Calculated properties

* Ga₃AlAs₃Sb (Cm, monoclinic), (010) slab, 8.2 Å film: rSCAN electron affinity χ 4.09 eV
* PbSnO₂ (P4/nmm, tetragonal), 2D sheet, 2 layers: PBE+D3(BJ) electron affinity χ 3.57 eV
* In2PAs (I-42d), (110) surface, 6.3 Å film: PBE+D3(BJ) electron affinity χ 4.45 eV
* Al₂TeSe (R3m, rhombohedral), 2D sheet, 1 layer: r2SCAN+D3(BJ) (remark: doubtful) electron affinity χ 3.71 eV
* CdI2-type HfS₂, 2D sheet, 1 layer: HSE06@PBE electron affinity χ 4.76 eV
* BiTeI, Si-for-Bi substitution (Si(Bi)) in a sheet, under +0.75% of biaxial strain in its plane, 8.33% Si: PBE+D3(BJ) (remark: doubtful) electron affinity χ 4.81 eV
* B1 RbCl, (001) slab, 10.0 Å film: PBE electron affinity χ 1.31 eV [lab value: RbCl (Fm-3m): electron affinity = 0.5 eV (film, photoelectric yield with synchrotron radiation)]
* W₃S₄Se₂ (Cm, monoclinic), 2D sheet, 1 layer: RPBE (remark: doubtful) electron affinity χ 3.88 eV
* Hf₂ZrTiN₄Br₄ (Fmm2, orthorhombic), 2D sheet, 1 layer: HSEsol (remark: doubtful) electron affinity χ 4.64 eV
* SrCaTi₂O₆ (I-42m, tetragonal), (100) slab, 10.8 Å film: PBEsol electron affinity χ 3.69 eV
* AlBN₂ (R3m, rhombohedral), (11-20) slab, 7.2 Å film: HSE06@PBE electron affinity χ 2.39 eV
* pyrite-type PtP2 (Pa-3), (001) surface, 11.4 Å film: PBEsol electron affinity χ 5.20 eV